With r2SCAN0, we obtain for Si3GeC4 in Amm2 (at 6 GPa) a calculated smallest valence-to-conduction band gap at the same k-point of 4.568 eV. Calculations on AlCuCo in #107 (-1.5% [100] uniaxial strain) with r2SCAN meta-GGA yield a cell volume per atom of 11.5 Å^3/atom. With PET-OMat-S (machine-learned potential), we obtain for MnB$_4$ (manganese tetraboride) in #58 a cell volume per atom of 7.2 Å^3/atom. In experiments on MnB4 (C2/m), the volume is 7.33 Å³/atom (diffraction). With DFT (PBEsol), we obtain for Sn$_2$SrBa$_2$O$_7$ in #139 (pressure: 15 GPa) an average electron effective mass of 0.39 m_0.